{"compound": "Li2SrNb2O7", "space_group": "Cmcm", "system": "-1.5% uniaxial strain along [010]", "method": "HSE06@PBE", "calculated band gap [eV]": 3.75}
{"compound": "ordered Ga₀.₅Al₀.₅BN₂", "space_group": "P3m1", "system": "biaxial ε_∥ = -1.5%, (0001) plane", "method": "MACE-MPA-0 (machine-learned potential)", "volume [Å³/atom]": 8.2}
{"compound": "Pt₃Ti₅Si₈", "space_group": "Pm", "method": "LAK", "density of states within about 0.4 eV of the Fermi level [states/eV per atom]": 0.465}
{"compound": "tetragonal spinel NbZnLiO₄", "system": "biaxial ε_∥ = -1%, (100) plane", "method": "SevenNet-0 (machine-learned potential)", "volume [Å³/atom]": 11.5, "lab value": "unstrained NbZnLiO4 (P4322): volume 11.09 Å³/atom (diffraction)"}
{"compound": "SnGe4Si", "space_group": "P3m1", "method": "PBE", "lattice constant a [Å]": 4.146, "lattice constant c [Å]": 10.16, "density [g/cm³]": 4.799, "mean distance to the nearest neighbour [Å]": 2.495, "shortest distance from Ge to its first shell of neighbours [Å]": 2.416, "longest distance from Ge to its first shell of neighbours [Å]": 2.680}
{"compound": "YLaTe₆", "system": "sheet, biaxial in-plane strain ε = +3%", "method": "WC", "remark": "doubtful", "work function [eV]": 5.48}
{"compound": "BiSbS₃", "system": "sheet, biaxial in-plane strain ε = -1.6%", "method": "HSE06@PBE", "remark": "doubtful", "ionization potential [eV]": 6.46}
{"compound": "V₂WNbO₈", "space_group": "Imm2", "method": "r2SCAN", "remark": "doubtful: it includes the strain energy of another functional's geometry", "formation energy [eV/atom]": -2.64}
{"compound": "CrZnCsF₆", "space_group": "Imma", "method": "PBE+U", "formation energy [eV/atom]": -2.98}
{"compound": "vacancy-ordered double perovskite Cs2PtCl6", "space_group": "Fm-3m", "system": "-1.5% biaxial strain in the (001) plane", "method": "PBEsol", "density [g/cm³]": 4.297, "mean distance to the nearest neighbour [Å]": 2.597, "shortest distance from Cl to its first shell of neighbours [Å]": 2.322, "longest distance from Cl to its first shell of neighbours [Å]": 2.322, "strain normal to the (001) plane [%]": 1.251, "lab value": "unstrained Cs2PtCl6 (Fm-3m): density 4.197 g/cm³"}
{"compound": "MgCdS2", "space_group": "I-42d", "method": "LDA", "formation energy [eV/atom]": -1.10}
{"compound": "hexagonal ReB₂", "space_group": "P6₃/mmc", "system": "-2% [11̄00] uniaxial strain", "method": "PET-OMat-S (machine-learned potential)", "energy relative to the unstrained cell [meV/atom]": 7.874, "uniaxial stress, positive in tension [GPa]": -13.78}
{"compound": "ordered Sn₀.₁₂₅Si₀.₃₇₅Ge₀.₅", "space_group": "P4̄3m", "system": "biaxial ε_∥ = -0.75%, (111) plane", "method": "PBEsol", "calculated smallest direct gap [eV]": 0.184}
{"compound": "InBP₂", "space_group": "R3m", "system": "biaxial ε_∥ = -1.2%, (0001) plane", "method": "rev-vdW-DF2", "density of states within about 0.2 eV of the Fermi level [states/eV per atom]": 0.133}
{"compound": "Zr₂MgCaP₄", "space_group": "P4/mmm", "method": "WC", "density of states within about 0.2 eV of the Fermi level [states/eV per atom]": 0.270}
{"compound": "RuCrCl₆", "space_group": "R3", "method": "PBE", "magnetic moment [μB/atom]": 0.25}
{"compound": "Ga4Sb2AsP", "space_group": "P-42m", "method": "PBE+D3(BJ)", "remark": "doubtful: it includes the strain energy of another functional's geometry", "formation energy [eV/atom]": -0.19}
{"compound": "ordered Sn₀.₂₅Si₀.₇₅O₂", "space_group": "P2/m", "system": "+1.6% biaxial strain parallel to (001), zero out-of-plane strain", "method": "PBEsol", "remark": "doubtful", "energy relative to the unstrained cell [meV/atom]": 8.040}
{"compound": "ordered CrW₀.₅Mo₀.₅N₂", "space_group": "Cm", "system": "biaxial ε_∥ = +1.2%, (100) plane", "method": "RPBE", "remark": "doubtful: the cells may differ in a second way, such as a distortion that only some of them made, so their differences needn't come from the stated change", "density of states within about 0.2 eV of the Fermi level [states/eV per atom]": 0.608}
{"compound": "TaGaN₂O", "space_group": "C2/m", "method": "PBEsol", "formation energy [eV/atom]": -1.14}
{"compound": "ErZn5", "space_group": "P6/mmm", "system": "-1.5% uniaxial strain along [0001], other dimensions held", "method": "PBE", "calculated band gap [eV]": 0.00}
{"compound": "AlGaN2", "space_group": "P3m1", "method": "PBE", "formation energy [eV/atom]": -0.86}
{"compound": "LaCuO3", "space_group": "Pm-3m", "system": "started as P4/mmm", "method": "r2SCAN", "density [g/cm³]": 7.329, "mean distance to the nearest neighbour [Å]": 2.081, "lattice constant a [Å]": 3.843, "shortest distance from Cu to another atom [Å]": 1.921}
{"compound": "ordered Cd₀.₅Hg₀.₅S", "space_group": "P4̄m2", "system": "+1% [110] uniaxial strain", "method": "PBEsol", "lowest optical phonon at the zone centre (negative if imaginary) [cm⁻¹]": 34.28}